DFT results

[DFT-PBEsol] Cu2TaZr (P4mm, No. 99), at 4 GPa: near-Fermi-level density of states (DOS, window half-width ≈ 0.4 eV) = 0.864 states/eV per atom
[DFT-PBEsol] Bi-IV (Cmce, No. 64), -0.75% biaxial strain in the (100) plane: a-axis length = 11.33 Å, cell length b = 6.564 Å, unit cell dimension c = 6.572 Å, crystallographic density Dx = 11.36 g cm⁻³, average nearest-neighbor distance ⟨dNN⟩ = 3.301 Å, minimum first-shell distance around Bi = 3.245 Å; vs experiment: Bi (Cmce): a = 4.53, c = 4.87 Å (film, 1 layer, 295 K, STM, on the paper's own axes); unstrained Bi (R-3m): density 9.78 g/cm³